Calculated properties

Compound	Space group	Case	Theory	Remark	Result	lab value
ordered PdSe₀.₅S₁.₅	#7	(001) plane strained biaxially by +1.6%	PBE	-	density of states within about 0.4 eV of the Fermi level 0.182 states/eV per atom	-
Y2MoN2O2	P-6m2	-	PBEsol	-	volume 13 Å³ per atom	-
WTiTe₄	-	nanosheet	PBE	-	mean distance to the nearest neighbour 2.757 Å; height between the outermost atoms 4.192 Å; lattice constant a 3.365 Å; lattice constant b 6.571 Å; mean distance from the Ti site to its 8 nearest neighbours 2.856 Å	-
TaP	I41md	+1.12% shear strain between [100] and [001]	PBEsol	-	lowest optical phonon at the zone centre (negative if imaginary) 143.8 cm⁻¹	-
Cs₂FCl	#166	-	vdW-DF-cx	-	mean electron mass 0.41 electron masses	-
Pt2Ni2GeSi3	Pm	-0.8% biaxial strain in the (001) plane	PBEsol	-	volume 14 Å³ per atom	-
ordered Mo₀.₅W₀.₅O₃	#99	under uniaxial strain of -3.6% in the [110] direction, other dimensions fixed	PBE	doubtful: the cells may differ in a second way, such as a distortion that only some of them made, so their differences needn't come from the stated change	hole mass (harmonic mean over directions) 3.583 m_e	-
BiSb₃SeTe₅	-	nanosheet	PBE	doubtful	electron affinity 4.2 eV	-
Si	Pm-3m	at 10 GPa	PBEsol	-	volume 15 Å³ per atom	Si (Fd-3m) at ambient pressure: volume 20.02 Å³/atom (298 K, diffraction)
ordered Sn₀.₂₅Si₀.₇₅	#156	-	PET-MAD-S 1.6 (machine-learned potential)	-	lowest optical phonon at the zone centre (negative if imaginary) 81.30 cm⁻¹	-
CaHgF₂I₂	#166	-	PBE	-	volume 37 Å³ per atom	-
Ag₂Bi	#191	-	LAK	-	computed band gap 0.0 eV	-
Na2TaNbO6	C2/c	-	PBE	-	volume 14 Å³ per atom	-
ordered Hg₀.₂₅Mg₀.₇₅S₀.₅Se₀.₅	#156	-	PBEsol	-	volume 25 Å³ per atom	-
In₄Al₄N₅P₃	#6	-	PET-OMat-S (machine-learned potential)	-	bulk modulus 105 GPa	-
Ru₂FeV	#225	-	revPBE	-	density of states within about 0.2 eV of the Fermi level 0.798 states/eV per atom; mean Fermi velocity 3.110 10⁵ m/s; spin polarisation near the Fermi level -5.78 %; largest spin moment on one atom 3.046 μB	-
BAlSb₂	#160	-	PET-OMAD-S (machine-learned potential)	-	bulk modulus 65 GPa	-
MgTiO₃	#12	-	LDA	-	energy of formation -3.3 eV per atom	MgTiO3 (R-3): formation enthalpy -1570 kJ/mol (298 K, Kubaschewski's thermochemical tables)
NbMoSe₄	-	nanosheet	PBEsol	-	work function 5.5 eV	-
MoSeS	#164	(0001) plane strained biaxially by -1.6%	GFN1-xTB (tight binding)	doubtful: it relaxed to a cell whose proportions differ from the given one's by over 8%	volume 18 Å³ per atom	-
ScAlN2	C2/m	+3% biaxial strain in the (001) plane	PBEsol	-	lattice constant a 10.34 Å; lattice constant b 3.115 Å; lattice constant c 5.193 Å; density 4.043 g/cm³; mean distance to the nearest neighbour 2.080 Å; shortest distance from Sc to its first shell of neighbours 2.105 Å	-
HfN	#225	keeping the TiN lattice	PBEsol	-	elastic constant C44 150.9 GPa; Poisson's ratio (Hill average) 0.310; longitudinal speed of sound in a polycrystal 7.654 km/s; transverse speed of sound in a polycrystal 4.018 km/s; elastic Debye temperature 636.1 K	unstrained HfN (B1, Fm-3m): Debye temperature 421 K (calorimetric, computed per mole of metal atoms, not per mole of all atoms, low-temperature specific heat); unstrained HfN (cubic, Fm-3m): Poisson's ratio 0.25
ordered KTa₀.₅Nb₀.₅O₃	#160	-	r2SCAN+rVV10	doubtful: it includes the strain energy of another functional's geometry	energy of formation -2.9 eV per atom	-
wurtzite GaP	-	-	PBE	-	lowest optical phonon at the zone centre (negative if imaginary) 74.75 cm⁻¹	-
rock-salt EuS	Fm-3m	-	TPSS	-	computed band gap 0.0 eV	band gap 1.72 eV (NaCl-type (B1), powder, 300 K, optical absorption)
α-AuTi₃	#221	-	PBEsol	-	volume 16 Å³ per atom	volume 17.83 Å³/atom (diffraction)
La₂PdCuSb₄	#115	-	PET-MAD-S 1.6 (machine-learned potential)	-	lowest optical phonon at the zone centre (negative if imaginary) 28.79 cm⁻¹	-
LiNO₃	#167	uniaxially strained by +0.75% along [112̄0]	PBEsol	without LO-TO splitting	top optical phonon 1410 cm⁻¹	unstrained LiNO3 (R-3c): highest zone-centre phonon 1385 cm⁻¹ (single crystal, polarized Raman spectroscopy)
ScSi₂TaO₈	#119	uniaxially strained by -2% along [001]	MACE-MPA-0+D3(BJ) (machine-learned potential)	-	volume 10 Å³ per atom	-
SrZn₂Ge₂	#139	(001) plane strained biaxially by +2%	r2SCAN	-	density of states within about 0.2 eV of the Fermi level 0.180 states/eV per atom; energy relative to the unstrained cell 5.124 meV/atom; mean in-plane stress, positive in tension 2.108 GPa	-
ordered Ga₀.₂₅Al₀.₇₅N	#156	+3% equibiaxial strain in (0001), other strain components zero	revPBE+D3(BJ)	-	hole mass (harmonic mean over directions) 0.662 m_e	-
ordered Sn₀.₁₂₅Ge₀.₆₂₅Si₀.₂₅	#160	(0001) plane strained biaxially by -0.75%	PBE	-	volume 24 Å³ per atom	-